formula & symmetry & system & experiment & theory & remark & volume [Å³ per atom] \\
\hline
2H-CuAlO$_{2}$ & - & at 8 GPa & CuAlO2 (P63/mmc) at ambient pressure: volume 9.99 Å³/atom (diffraction) & DFT (LDA) & - & 9.2 \\
HfMn4Al8 & I4/mmm & - & - & DFT-PBE & - & 14.2 \\
ordered Au$_{3}$Ga$_{0.5}$Al$_{0.5}$Cl$_{6}$ & R-3m & - & - & DFT-PBEsol & - & 22.8 \\
Fe$_{5}$Pt$_{3}$Ni$_{2}$ intermetallic & P4/mmm & -1.5% biaxial strain in the (100) plane & - & DFT-PBEsol & - & 12.2 \\
ordered BaTi$_{0.5}$Zr$_{0.5}$O$_{3}$ & P4/mmm & - & - & DFT-r2SCAN & - & 13.8 \\
lanthanum iridium germanide (LaIrGe$_{3}$) & I4mm & at 2 GPa & - & MACE-MPA-0 (machine-learned potential) & - & 20.0 \\
beta-cristobalite SiO2 & I-42d & +1% biaxial strain in the (001) plane & unstrained SiO2 (P3221): volume 12.55 Å³/atom (diffraction) & SevenNet-0+D3(BJ) (machine-learned potential) & - & 15.0 \\
FeB-type TiSi & Pnma & -0.8% biaxial strain in the (010) plane & - & PET-MAD-S 1.6 (machine-learned potential) & - & 14.7 \\
cubic BaZrO$_{3}$ & Pm-3m & - & volume 14.73 Å³/atom (diffraction) & PET-OMat-S (machine-learned potential) & - & 15.2 \\
Cu & - & at 9 GPa & Cu (Fm-3m) at ambient pressure: volume 11.81 Å³/atom (diffraction) & EAM (force field) & - & 11.2 \\
GaAl$_{2}$PAs$_{2}$ & P3m1 & - & - & WC & - & 22.1 \\
ordered K$_{0.4}$Na$_{0.6}$Cl & I4/mmm & - & - & PET-MAD-S 1.6 (machine-learned potential) & - & 26.0 \\
Au & Im-3m & - & Au (Fm-3m): volume 16.88 Å³/atom (293 K, diffraction) & WC & - & 17.1 \\
BaFe$_{2}$Al$_{9}$ intermetallic & P6/mmm & -1% biaxial strain in the (0001) plane & - & PET-MAD-S 1.6 (machine-learned potential) & - & 17.8 \\
SnCuO2 & P4mm & - & - & PBE+D3(BJ) & - & 15.3 \\
silver lithium sulfide (AgLiS) & Pnma & - & - & PET-OMAD-S (machine-learned potential) & - & 17.8 \\
Mo2 Re1 S8 Sn1 & P3m1 & - & - & PBE+D3(BJ) & - & 18.5 \\
TaTiC2 & R-3m & -2.4% uniaxial strain along [1-100] & - & PET-OMAD-S (machine-learned potential) & - & 10.3 \\
Fe2Co2Pt & I4mm & - & - & MACE-MPA-0 (machine-learned potential) & doubtful: it relaxed to a cell whose proportions differ from the given one's by over 8% & 12.5 \\
ordered AlAs$_{0.8}$Sb$_{0.2}$ & R3m & -0.8% uniaxial strain along [0001] & - & GFN1-xTB (tight binding) & - & 22.3 \\
Ti3Ir3GeSi2 & P-6 & +1% biaxial strain in the (0001) plane & - & DFT-PBEsol & - & 14.6 \\
hexagonal LaCl$_{3}$ & - & - & - & PBE+D3(BJ) & - & 26.0 \\
rock salt HfN & - & - & volume 11.53 Å³/atom (diffraction) & PET-OMat-S (machine-learned potential) & - & 11.6 \\
1T-SnSe$_{2}$ & P-3m1 & +2.25% uniaxial strain along [11-20] & unstrained SnSe2 (P-3m1): volume 25.64 Å³/atom (diffraction) & revPBE+D3(BJ) & - & 25.0 \\
cubic Cl$_{6}$Cs$_{2}$LiSb & Fm-3m & at 4 GPa & - & SevenNet-l3i5 (machine-learned potential) & - & 26.3 \\
hexagonal FeTe & P63/mmc & -0.5% uniaxial strain along [0001] & unstrained FeTe (P63/mmc): volume 17.67 Å³/atom (diffraction) & MACE-MPA-0 (machine-learned potential) & - & 18.5 \\
silver boride (Ag$_{2}$B) & P4$_{2}$/mnm & - & - & PET-MAD-S 1.6 (machine-learned potential) & - & 15.4 \\
vanadium aluminum oxide (VAlO$_{3}$) & R32 & +0.5% biaxial strain in the (0001) plane & - & DFT-PBEsol & - & 9.3 \\
HfSiC$_{2}$ & P6$_{3}$mc & - & - & DFT-PBEsol & - & 12.9 \\
TiSiO$_{4}$ & Cmmm & - & - & DFT-PBE & - & 9.3 \\
ceria (CeO$_{2}$) & - & - & volume 13.20 Å³/atom (diffraction) & DFT-PBE & - & 13.6 \\
PbSi4CGe4 & R3m & at 4 GPa & - & GFN1-xTB (tight binding) & - & 20.0 \\